First-principles data

Formula  Symmetry  System  Functional  Remark  Result  measured
Mo<sub>3</sub>Se<sub>5</sub>S  Cm  -  GFN1-xTB (tight binding)  doubtful: it relaxed to a cell whose proportions differ from the given one's by over 8%  conduction-band effective mass 0.95 m_0  -
lanthanum lutetium scandium oxide La<sub>2</sub>LuScO<sub>6</sub>  Pm  -  PBEsol  -  density ρ 6.172 g/cm^3; avg. NN distance r<sub>NN</sub> 2.128 Å; a-axis lattice constant 6.225 Å; b-axis lattice constant 4.010 Å; c lattice constant 6.621 Å; β angle of the conventional unit cell 104.8 degrees  -
romarchite (SnO)  -  nanosheet, 2 ML  optB88-vdW  -  calculated lowest direct band-gap energy E<sub>dir</sub> 2.205 eV  bulk SnO (P4/nmm): smallest direct gap = 2.27 eV
indium gallium sulfide InGaS<sub>3</sub>  Cm  -  LAK  -  calculated largest gap near E<sub>F</sub> 1.492 eV; calculated HOMO-LUMO energy gap ΔE<sub>HL</sub> 1.492 eV  InGaS3 (P61): band gap = 2.73 eV (imaging spectroscopic ellipsometry)
hafnium zirconium titanium oxide HfZrTi<sub>2</sub>O<sub>8</sub>  Pm  -  optB88-vdW  doubtful: it includes the strain energy of another functional's geometry  alloy formation enthalpy from the Pmn21 parent compounds ZrTiO<sub>4</sub> and HfTiO<sub>4</sub> 0.657 meV per atom  -
indium phosphide InP  -  (110) slab, film thickness 10.5 Å  PBE  -  conduction band minimum below the vacuum level 4.1 eV  electron affinity = 4.4 eV ((110) face, derived from the photoelectric threshold)
BiSbSeTe<sub>2</sub>  R3m  -  PBE+D3(BJ)  -  single-crystal elastic constant C33 50.53 GPa; single-crystal elastic constant C44 35.16 GPa  -
Hf2ZrSe6  C2/m  -  PBE+D3(BJ)  -  a-axis lattice constant 13.75 Å; b-axis lattice constant 3.729 Å; c lattice constant 8.850 Å; density ρ 6.998 g/cm^3; avg. NN distance r<sub>NN</sub> 2.669 Å; β angle of the conventional unit cell 105.3 degrees  -
ordered Sn<sub>0.5</sub>Ge<sub>0.5</sub>Se  P2<sub>1</sub>/m  nanosheet, 1-layer slab  rev-vdW-DF2  doubtful  ionization potential (IP) 4.5 eV  -
cadmium magnesium zinc oxide Cd<sub>3</sub>MgZn<sub>2</sub>O<sub>6</sub>  P31m  (10-10) slab, film thickness 10.1 Å  HSE06@PBE  -  calculated lowest direct band-gap energy E<sub>dir</sub> 2.291 eV  -
3R-MoS<sub>2</sub>  R3m  nanosheet, 1-layer slab  r2SCAN+D3(BJ)-ATM  -  conduction band minimum below the vacuum level 4.4 eV  MoS2 (P63/mmc): electron affinity = 4 eV
Al<sub>7</sub>P<sub>4</sub>As<sub>3</sub>  R3m  Sn<sub>P</sub> (site 1 of 4), 8.33% Sn substitution  PBE  -  a-axis lattice constant 3.986 Å; c lattice constant 68.34 Å; average distance from the impurity site to the 4 nearest atoms 2.623 Å; volumetric strain based on volume per atom 1.898 %  -
BaSrF<sub>2</sub>Cl<sub>2</sub>  Imma  (110) slab, film thickness 8.6 Å  HSE06@PBE  -  conduction band minimum below the vacuum level 1.1 eV  -
intermetallic Pt<sub>2</sub>AgZn  Pmmm  neutral H<sub>i</sub>, +1% biaxial strain in the (100) plane ({100} in the parent tetragonal cell), 32-atom supercell, referenced to the pure elements  PBEsol  -  formation energy -0.1 eV  -
ordered AlAs<sub>0.5</sub>Sb<sub>0.5</sub>  P3m1  (11-20) slab, film thickness 8.4 Å  PBE  -  ionization potential (IP) 5.2 eV  -
gallium aluminum arsenide GaAl<sub>5</sub>As<sub>6</sub>  Pmm2  Se<sub>As</sub> (site 3 of 4), 16.7% Se substitution  PBE  -  calculated largest gap near E<sub>F</sub> 0.917 eV; calculated HOMO-LUMO energy gap ΔE<sub>HL</sub> 0.000 eV  -
ordered Zn<sub>0.5</sub>Cd<sub>0.5</sub>Te  I-42d  -  PBE0@PBE  -  calculated lowest direct band-gap energy E<sub>dir</sub> 2.432 eV  -
thorium platinum silicide ThPt<sub>2</sub>Si<sub>2</sub>  P4/nmm  (100) slab, film thickness 8.5 Å  r²SCAN  -  avg. NN distance r<sub>NN</sub> 2.545 Å; extent of the slab's atomic coordinates along the surface normal 6.660 Å; separation of the closest pair of atoms 2.381 Å  -
NiSi2  Fm-3m  neutral Si interstitial, 24-atom cell  LDA  -  greatest distance moved by any host atom 0.324 Å  -
strontium titanium oxide Sr<sub>2</sub>TiO<sub>4</sub>  Immm  neutral V<sub>Ti</sub>, 35-atom supercell at -0.75% equibiaxial strain parallel to (100), pure elements as reservoirs  PBEsol  -  formation energy 15.2 eV  -
ordered Hf<sub>0.25</sub>Ti<sub>0.75</sub>O<sub>2</sub>  Immm  -  PBEsol  -  volume per atom 11 Å³/atom  -
SnBiSbTe<sub>4</sub>  R3m  -  LDA  doubtful: the gap is so narrow that the bands may be inverted  conduction-band effective mass 0.10 m_0  -
InGaNSb  R3m  -  PET-OMat-S (machine-learned potential)  -  volume per atom 22 Å³/atom  -
intermetallic Al<sub>2</sub>Cu  P2/m  (001) slab, film thickness 13.1 Å  r2SCAN+rVV10  -  work function Φ 4.3 eV  -
BaZnSbF  P4/nmm  Li substituting for Zn, 1 in 8  PBE  -  substitutional energy -0.7 eV  -
magnesium cobalt oxide MgCoO<sub>2</sub>  Pmn2<sub>1</sub>  (100) slab, film thickness 4.9 Å  r²SCAN  not the ground state  calculated bandgap energy 0.8 eV  -
GaAl<sub>3</sub>As<sub>3</sub>Sb  Cm  (010) slab, film thickness 10.2 Å  PBEsol  doubtful: it includes the strain energy of another functional's geometry  specific surface energy 0.7 J m⁻²  -
orthorhombic PtGe  -  (001) slab, film thickness 6.0 Å  LDA  -  DOS within ~0.2 eV of E<sub>F</sub> 0.439 states/eV per atom  -
AlB2-type ScB2  P6/mmm  (11-20) surface, 6.3 Å film  PBEsol  -  specific surface energy 3.3 J m⁻²  -
tantalum tungsten selenide TaWSe<sub>4</sub>  P-6m2  Sc<sub>Ta</sub>, 1 out of 4  PBE+D3(BJ)  -  substitutional energy -0.7 eV  -
ordered Ge<sub>1.5</sub>Si<sub>1.5</sub>N<sub>4</sub>  R3  B<sub>Si</sub>, 1 out of 6  SevenNet-0 (machine-learned potential)  -  substitutional energy 2.5 eV  -
InGa2Al2Sb5  R3m  -  PBE  without LO-TO splitting  maximum zone-center phonon frequency (no LO-TO splitting) 309 cm^-1  -